Formula; Space group; Case; experimental value; Method; Bulk modulus K [GPa]
L12 LuAl3; -; -; -; DFT-PBEsol; 86
YScAlN3; P3m1; -; -; DFT-PBE; 190
L12 AuAg3; Pm-3m; -; -; PET-OMat-S (machine-learned potential); 97
HfNbN2; P-6m2; -; -; MACE-MPA-0 (machine-learned potential); 183
SbNb2AsO10; Pm; -; -; PET-OMAD-S (machine-learned potential); 93
LiMgAuSn; F-43m; keeping the LiMgPdSn lattice; -; DFT-PBE; 93
MoSi3C4; P3m1; -; -; PET-OMat-S (machine-learned potential); 208
zinc-blende GaP; F-43m; -; bulk modulus = 88.7 GPa; DFT-PBE; 76
Ba2ZrSnO6; P4/mmm; -; -; rigid-ion Morse (force field); 167
KBiO2; R-3m; -; -; SevenNet-0 (machine-learned potential); 57
GaB3P4; P-43m; -; -; PBE+D3(BJ); 139
Ge-I; -; P = 1.5 GPa; Ge (diamond, Fd-3m) at ambient pressure: bulk modulus = 77.2 GPa (298 K); DFT-PBE; 64